DFT (PBEsol) run on tetragonal BaZnAsF (space group P4/nmm, #129) finished: computed direct band gap = 0.212 eV
DD-RSH-CAM run on monoclinic XeF3 (space group P2_1/c, #14) finished: computed direct band gap = 8.021 eV
evGW@r2SCAN run on α-cristobalite SiO2 finished: computed direct band gap = 9.894 eV [experiment: SiO2 (P42/mnm): optical gap 8.75 eV (single crystal, 290 K, optical absorption threshold)]
hybrid DFT (HSE06) run on Pb4SbBr5 (space group C2/m) finished: computed direct band gap = 1.520 eV, orientationally averaged effective hole mass (harmonic average) = 0.241 m_e
DFT (PBEsol) run on monoclinic Sr5Te4Se (space group C2/m, #12) finished: computed direct band gap = 2.084 eV
vdW-DF2 run on orthorhombic TiWO5 (space group Pmc2_1, #26), ε = +1.5% along [100], all other strain components zero finished: computed direct band gap = 0.539 eV
hybrid DFT (HSE06) run on Hg3Zn4S5Se2 (space group R3m) finished: computed direct band gap = 0.705 eV
hybrid DFT (HSE06) run on La2Y3LuO9 (space group P3m1), -0.8% biaxial strain in the (10-10) plane finished: computed direct band gap = 5.538 eV, energy relative to the unstrained structure = 0.558 meV/atom, average in-plane stress (tensile positive) = -0.714 GPa
DFT (r2SCAN) run on arsenopyrite-type IrN2, -0.75% equibiaxial strain in (100) finished: computed direct band gap = 1.035 eV
PBEsol+D3(BJ) run on Li3GaN2 (space group Ia-3) finished: computed direct band gap = 2.537 eV [experiment: optical gap 4.15 eV (Li3AlN2 type, 298 K, optical absorbance and photoacoustic)]
DFT (LDA) run on triclinic C6H8Al2O4 (space group P-1, #2), uniaxially strained by +1% along [001] finished: computed direct band gap = 3.369 eV
TASK run on monoclinic AlGaTe2 (space group Cm, #8) finished: computed direct band gap = 2.356 eV
SCAN+rVV10 run on monoclinic Al2B4As3PSb2 (space group Cm, #8) finished: computed direct band gap = 0.786 eV
RS-DDH run on orthorhombic SrPb2Te2Se (space group Immm, #71) finished: computed direct band gap = 1.613 eV
DFT (LDA) run on monoclinic Ge6SnSi3C6 (space group Pm, #6), (001) in-plane biaxial strain of +2%, no out-of-plane cell relaxation finished: computed direct band gap = 0.298 eV
GW (G₀W₀@HSE06) run on monoclinic MgAgAlSe3 (space group Cm, #8), uniaxially strained by -1% along [010] finished: computed direct band gap = 2.482 eV
evGW0@r2SCAN run on rhombohedral N (space group R-3c, #167), applied [1-100]–[11-20] shear of +3.6% finished: computed direct band gap = 14.27 eV [experiment: N2 (Pa-3): optical gap 8.5 eV (film, 6 K, VUV absorption)]
hybrid DFT (HSE06) run on monoclinic Na2AuGaF6 (space group C2/m, #12), keeping the Ag2AuGaF6 lattice finished: computed direct band gap = 4.614 eV
PBE0-1/3 run on cubic Li3AsO4 (space group P-43n, #218), (001) in-plane biaxial strain of +3%, no out-of-plane cell relaxation finished: computed direct band gap = 7.408 eV, median photon energy hν for optical transitions = 13.79 eV
LAK run on SrB2PbO6 (space group R-3) finished: computed direct band gap = 3.264 eV
LC-ωPBE run on rhombohedral Ag6AsPO8 (space group R3, #146), -3% equibiaxial strain in (10-10) (remark: doubtful: the cells may differ in a second way, such as a distortion that only some of them made, so their differences needn't come from the stated change) finished: computed direct band gap = 7.155 eV
DFT (r2SCAN) run on monoclinic Cs2CaZn2S4 (space group C2/m, #12) finished: computed direct band gap = 3.091 eV
DFT (PBEsol) run on rhombohedral In4Al3P5As2 (space group R3m, #160) finished: computed direct band gap = 0.843 eV
SCAN+rVV10 run on tetragonal LaCuOSe (space group P4/nmm, #129) finished: computed direct band gap = 1.836 eV [experiment: band gap 2.8 eV (ZrCuSiAs type)]
rMS-RPBEl run on rhombohedral NbS2H (space group R3m, #160) finished: computed direct band gap = 2.164 eV
evGW@r2SCAN run on orthorhombic Mg2SbAs3 (space group Cmc2_1, #36) finished: computed direct band gap = 1.622 eV
WC run on tetragonal Hg2Zn3S4Se (space group I-4m2, #119) finished: computed direct band gap = 0.500 eV
HSE12 run on BaCaTi2O6 (space group Pmm2), on the lattice of BaSrTi2O6 finished: computed direct band gap = 4.468 eV
DD-r2SCANH run on orthorhombic Cu2ZnSiS4, uniaxially strained by -0.75% along [001] finished: computed direct band gap = 2.807 eV, median photon energy hν for optical transitions = 7.327 eV [experiment: unstrained Cu2ZnSiS4 (wurtz-stannite, Pmn21): smallest direct gap 3.32 eV (300 K)]
revM06 run on monoclinic AlBNP (space group C2/m, #12), under 15 GPa pressure finished: computed direct band gap = 3.771 eV
hybrid DFT (HSE06) run on rhombohedral Ag3HfF7 (space group R3m, #160) finished: computed direct band gap = 3.348 eV, median photon energy hν for optical transitions = 12.04 eV
rMS-RPBEl run on CdPb3S3Se (space group R3m), on the lattice of MgPb3S3Se finished: computed direct band gap = 0.810 eV